Computed values

Q: What does DFT (PBE) give for a neutral Ti vacancy in cubic SrTiO3 (Pm-3m) (40-atom cell) (remark: doubtful: the moment doesn't fit the electron count, so bands are partly filled on this k-mesh)?
A: The total magnetization of the cell is 3.333 μ_B and the largest on-site spin moment is 0.351 μ_B.

When bulk PbFCl (P4/nmm) is measured, the band gap is 5.2 eV (single crystal, reflection spectroscopy).
Task: estimate the DFT (PBEsol) result for the (100) surface of matlockite PbFCl (P4/nmm) (10.0 Å film).
Answer: calculated minimum direct energy gap 3.493 eV